DFT results

- BaZn3Al4 (P4/mmm), Pb substituting for Al, 1 in 16: PBEsol mean density of states in a window of roughly ±0.4 eV centred on E<sub>F</sub> 0.338 states/eV per atom
- K2 O4 P1 Tl1 (Imm2, no. 44), (1 0 0) surface plane, film thickness 11.3 Å: HSE06 surface energy σ 0.30 J/m2
- U2Pd2In (P4/mbm), (100) surface, 7.5 Å film: PBEsol calculated bandgap energy 0.00 eV; vs experimental value: bulk U2Pd2In (P4/mbm): band gap = 0 eV (a metal, no gap)
- Ir1 K1 S2 (R3m, no. 160): HISS+SOC calculated minimum direct band gap 3.032 eV
- ordered In<sub>0.75</sub>Al<sub>0.25</sub>As (Pm, no. 6), neutral vacancy on the aluminum sublattice (V<sub>Al</sub>) (site 1 of 2), 32-atom cell, μ<sub>i</sub> = μ<sub>i</sub>(pure element): PET-OMAD-S+D3(BJ) (machine-learned potential) energy of formation 3.31 eV
- Ba2 In1 O6 Pt1 (Fm-3m, no. 225): HSE06 mean density of states in a window of roughly ±0.4 eV centred on E<sub>F</sub> 0.526 states/eV per atom
- B1 Ba2 Pt6 Sb1 (R-3m, no. 166): PBEsol (remark: doubtful: it relaxed to a cell whose proportions differ from the given one's by over 8%) mean density of states in a window of roughly ±0.4 eV centred on E<sub>F</sub> 0.407 states/eV per atom
- Hf1 In1 Nb1 (I4mm, no. 107): PET-OMAD-S (machine-learned potential) (remark: without LO-TO splitting) highest Γ-point phonon frequency 180 cm-1